Simulation summary

rhombohedral Bi3Sb2Te5 (R-3m, #166) by PBEsol -> enthalpy of formation -0.1 eV per atom
cubic NiCo2Si (Fm-3m, #225) by PBEsol -> atomic volume 10 Å3/atom
orthorhombic SrMn2O4 (Pnma, #62) by PBE+U -> atomic volume 12 Å3/atom
L12 FePd3 by r2SCAN -> minimum optical phonon frequency ω_min at the Γ point (imaginary modes negative) 131.0 cm-1
rhombohedral LaAlO3 by r2SCAN -> hole effective mass (harmonic mean over directions) 1.636 m_e
WMo3S8 (Cm) by GFN1-xTB (tight binding) (remark: doubtful: it relaxed to a cell whose proportions differ from the given one's by over 8%) -> atomic volume 17 Å3/atom
trigonal CrFeCN (P3m1, #156), -1.6% biaxial strain in the (0001) plane by MACE-MPA-0 (machine-learned potential) (remark: doubtful) -> ΔE vs. the undeformed cell 8.194 meV/atom, average of the two in-plane principal stresses (tension taken as positive) -9.188 GPa
LiTaO3 (R-3c), at 8 GPa by HSE06@PBE -> computed VBM–CBM gap 5.3 eV; vs experiment: LiTaO3 (R3c) at ambient pressure: band gap 4.7 eV
ordered GaSe0.75S0.25, sheet, +1% biaxial strain in its plane by PET-OMat-S (machine-learned potential) -> ΔE vs. the undeformed cell 1.686 meV/atom, average in-plane stress σ_2D (+ tensile, − compressive) 0.853 N/m
BaScO2I (Cmcm) by SevenNet-0 (machine-learned potential) -> atomic volume 25 Å3/atom
monoclinic InGa3Al2N6 (Cm, #8), +1.5% biaxial strain in the (001) plane by PBE+D3 -> electron effective mass 0.17 m_e
Pd2B (I4/mcm), on the lattice of Ni2B by PBEsol -> N(E) within ~0.2 eV of E_F 0.330 states/eV per atom
SiO2 (P6222) by PBEsol -> energy relative to the C2/c phase 4.33 meV/atom
trigonal WSSe (P-3m1, #164), +2.4% uniaxial strain along [1-100] by PBE+D3(BJ) -> minimum optical phonon frequency ω_min at the Γ point (imaginary modes negative) 26.58 cm-1
monoclinic TeSe5 (C2, #5) by PBEsol -> atomic volume 25 Å3/atom
orthorhombic TiV2NbO8 (Pmmm, #47), +1.6% uniaxial strain along [100] by PBE -> total magnetic moment per atom 0.2 μB/atom
tetragonal W2CuAl5 (P4/mmm, #123) by PBE -> N(E) within ~0.2 eV of E_F 0.117 states/eV per atom
spinel In2ZnO4 (Fd-3m) by MACE-MPA-0 (machine-learned potential) -> enthalpy of formation -1.7 eV per atom
cubic Heusler Mn3Ga, spins ferromagnetic by MS2 (remark: doubtful: it includes the strain energy of another functional's geometry) -> enthalpy of formation -0.2 eV per atom
trigonal Ga2AlPAs2 (P3m1, #156) by GFN1-xTB (tight binding) -> minimum optical phonon frequency ω_min at the Γ point (imaginary modes negative) 47.20 cm-1
orthorhombic Ni3Fe (Pmmn, #59) by PBEsol -> total magnetic moment per atom 1.1 μB/atom; vs experiment: Ni3Fe (Pm-3m): saturation moment per atom 1.183 μB (magnetic induction)
cubic ordered Ta0.25Nb0.75 (Pm-3n, #223) by PBEsol -> minimum optical phonon frequency ω_min at the Γ point (imaginary modes negative) 69.61 cm-1
bcc Fe by r2SCAN -> N(E) within ~0.2 eV of E_F 0.755 states/eV per atom, average Fermi velocity 4.440 10⁵ m/s, spin polarization ratio near the Fermi energy -67.44 %, isotropic shear modulus μ (Hill approximation) 66.48 GPa, Young's modulus (Voigt–Reuss–Hill average) 177.9 GPa, C11 230.9 GPa; vs experiment: shear modulus 82 GPa (α, 293 K), Young's modulus 210 GPa (α, 293 K), C11 237 GPa (α, single crystal)
trigonal Se (P3121, #152) by HSE06 -> computed VBM–CBM gap 1.1 eV; vs experiment: band gap 1.8 eV (hexagonal selenium, quoted experimental value)
cubic PtCuAl (F-43m, #216) by EAM (force field) -> minimum optical phonon frequency ω_min at the Γ point (imaginary modes negative) 176.6 cm-1
trigonal In3Al3N5P (P3m1, #156) by PET-OMAD-S (machine-learned potential) -> enthalpy of formation -0.5 eV per atom
trigonal NiZnSn2 (P-3m1, #164) by SevenNet-l3i5 (machine-learned potential) -> B_0 64 GPa
ordered AlTe0.25Se0.5S0.25, sheet by PBEsol -> minimum optical phonon frequency ω_min at the Γ point (imaginary modes negative) 56.03 cm-1
trigonal Zr2TiO6 (P-3m1, #164) by HSEsol -> computed minimum direct band gap 3.618 eV
tetragonal ordered ZrGe0.5Si0.5O4 (I-4, #82), -3% uniaxial strain along [100], other dimensions held by LDA (remark: doubtful) -> electron effective mass 1.59 m_e
RbCo2As2 (I4/mmm), on the lattice of CsCo2As2 by r2SCAN -> computed VBM–CBM gap 0.0 eV
ScSbSe3, sheet by HSE06 (remark: doubtful) -> conduction band minimum below the vacuum level 3.7 eV